DFT results

AgVO2(IO3)2 (Pccn) was studied in DFT (r2SCAN), where its cell volume per atom equals 14.0 Å^3/atom.

In the lab, WO3 (P21/c) shows a volume of 13.22 Å³/atom (diffraction). monoclinic WO3 (P21/c) was studied in AM05, where its cell volume per atom equals 13.9 Å^3/atom.

Measurements on TiOBr (Pmmn) find a volume of 18.77 Å³/atom (diffraction). orthorhombic titanium oxybromide (Pmmn) was studied in LAK, where its cell volume per atom equals 19.4 Å^3/atom.

Within DFT-LDA, α-cobalt orthosilicate (remark: in its own antiferromagnetic order) is found to have a total magnetic moment per atom of 0.00 Bohr magnetons per atom.

When OsO2 (P42/mnm) is measured, a = 4.5, c = 3.184 Å (rutile, Guinier X-ray diffraction). OsO2 (P42/mnm) was studied in DFT (PBEsol), where its a-axis lattice constant equals 4.453 Å and its unit-cell parameter c equals 3.182 Å.

In the lab, CaF2 (Fm-3m) shows a formation enthalpy of -1219.6 kJ/mol (fluorite, 298.15 K). cubic calcium fluoride was studied in DFT (r2SCAN), where its ΔH_f equals -4.25 eV atom⁻¹.

Within B3LYP, spherocobaltite (cobalt carbonate) (remark: in its own antiferromagnetic order) is found to have a total magnetic moment per atom of 0.00 Bohr magnetons per atom.

cubic yttrium hexaboride (Pm3̄m) was studied in hybrid DFT (HSE06), where its elastic stiffness constant C33 equals 485 GPa, its elastic stiffness constant C44 equals 35.0 GPa and its elastic stiffness constant C66 equals 35.0 GPa.

Experimentally, MgV2O6 (C2/m) has a formation enthalpy of -526.19 kcal/mol (298 K). brannerite-type magnesium metavanadate (C2/m) was studied in rev-vdW-DF2, where its ΔH_f equals -2.60 eV atom⁻¹.

As measured, Pb4Ga4GeS12 (P-421c) has a = 12.673, c = 6.128 Å (tetragonal). tetragonal Pb₄Ga₄GeS₁₂ (P4̄2₁c) was studied in r2SCAN+rVV10, where its a-axis lattice constant equals 12.678 Å and its unit-cell parameter c equals 6.110 Å.

cubic Laves phase LuFe₂ was studied in DFT-LDA, where its ΔH_f equals -0.14 eV atom⁻¹.

marokite (CaMn₂O₄) was studied in DFT (r2SCAN), where its longitudinal sound velocity equals 6.98 km s⁻¹, its shear-wave speed equals 4.07 km s⁻¹ and its Θ_D equals 604 K.

tetragonal Tl₂CdSnSe₄ (I4̄2m) was studied in r2SCAN+rVV10, corrected for spin-orbit coupling, where its ΔH_f equals -0.52 eV atom⁻¹.

Within DFT (PBEsol), KSi2P3 (C2/c) is found to have a ΔH_f of -0.36 eV atom⁻¹.

In experiments on Ag3PO4 (P-43n), the formation enthalpy is -1005 kJ/mol (298 K). body-centered cubic silver phosphate was studied in MS2, where its ΔH_f equals -1.03 eV atom⁻¹.

RbCuZrS3 (Cmcm) was studied in LAK, where its cell volume per atom equals 23.2 Å^3/atom.

orthorhombic gadolinium aluminate was studied in revPBE+D3, where its elastic stiffness constant C33 equals 366 GPa, its elastic stiffness constant C44 equals 137 GPa and its elastic stiffness constant C66 equals 150 GPa.

Within r2SCAN0, K2CuIn3Se6 (C2/c) is found to have a ΔH_f of -1.03 eV atom⁻¹.

Ti2GaN (P63/mmc) was studied in rev-vdW-DF2, where its cell volume per atom equals 12.9 Å^3/atom.

Within DFT (r2SCAN), bertrandite Be₄Si₂O₇(OH)₂ is found to have an E_coh of 5.89 eV atom⁻¹.

As measured, In2O3 (Ia-3) has a volume of 12.94 Å³/atom (diffraction). bixbyite indium oxide (Ia3̄) was studied in optB86b-vdW, where its cell volume per atom equals 13.3 Å^3/atom.

CsSCN (Pnma) was studied in DFT-LDA, where its isotropic shear modulus equals 5.81 GPa, its isotropic Young's modulus equals 15.8 GPa, its Poisson coefficient ν in the isotropic approximation equals 0.364, its elastic stiffness constant C11 equals 23.0 GPa, its elastic stiffness constant C12 equals 10.8 GPa and its elastic stiffness constant C13 equals 21.9 GPa.

RhAs3 (Im-3) was studied in revTPSS, where its ΔH_f equals -0.41 eV atom⁻¹.

When FeAl2O4 (Fd-3m) is measured, the shear modulus is 84.5 GPa (single crystal, MHz ultrasonics), the Poisson's ratio is 0.324 (spinel, 298 K, Hill average from single-crystal constants, ultrasonic pulse), the C11 is 266 GPa (single crystal, MHz ultrasonics) and the C12 is 182.5 GPa (hercynite, spinel, single crystal, 298 K). FeAl2O4 (Fd-3m) was studied in r2SCAN+D3 (remark: D3 may have made this false), where its isotropic shear modulus equals 83.4 GPa, its isotropic Young's modulus equals 221 GPa, its Poisson coefficient ν in the isotropic approximation equals 0.326, its elastic stiffness constant C11 equals 280 GPa, its elastic stiffness constant C12 equals 178 GPa and its elastic stiffness constant C13 equals 178 GPa.

Experiment gives LaRh (Cmcm) a formation enthalpy of -113 kJ/mol (298 K, high temperature calorimetry). Within rVV10, orthorhombic LaRh (Cmcm) is found to have a ΔH_f of -0.73 eV atom⁻¹.

Measurements on CdGeAs2 (I-42d) find a = 5.943, c = 11.217 Å (tetragonal). Within DFT-LDA, chalcopyrite cadmium germanium arsenide is found to have an a-axis lattice constant of 5.876 Å and a unit-cell parameter c of 11.224 Å.

In the lab, Ag5SbS4 (Cmc21) shows a = 7.873, b = 12.467, c = 8.583 Å (diffraction, on the paper's own axes). Within DFT (PBEsol), stephanite (Ag₅SbS₄) is found to have an a-axis lattice constant of 7.686 Å, a unit-cell edge length b of 12.303 Å and a unit-cell parameter c of 8.366 Å.

When KZnF3 (Pm-3m) is measured, the shear modulus is 39.2 GPa (Voigt average of measured elastic constants), the Poisson's ratio is 0.289 (cubic perovskite, 295 K, Hill average of measured single-crystal elastic constants, ultrasonic pulse), the C11 is 134.5 GPa and the C12 is 52.7 GPa. perovskite potassium zinc fluoride was studied in r2SCAN+D4, where its isotropic shear modulus equals 40.5 GPa, its isotropic Young's modulus equals 105 GPa, its Poisson coefficient ν in the isotropic approximation equals 0.296, its elastic stiffness constant C11 equals 148 GPa, its elastic stiffness constant C12 equals 55.2 GPa and its elastic stiffness constant C13 equals 55.2 GPa.

Experimentally, ScCo2 (Fd-3m) has a formation enthalpy of -97.49 kJ/mol (powder, direct synthesis calorimetry). Within revPBE+D3, cubic Laves phase ScCo₂ is found to have a ΔH_f of -0.40 eV atom⁻¹.

CdI2-type titanium dichloride was studied in revPBE, where its cell volume per atom equals 29.9 Å^3/atom.

triclinic Ag₆Mo₁₀O₃₃ (P1̄) was studied in PBE+D3, where its clamped-ion dielectric permittivity ε(∞) equals 5.42.

Within HSEsol, Fe2As (P4/nmm) is found to have a total magnetic moment per atom of 1.97 Bohr magnetons per atom.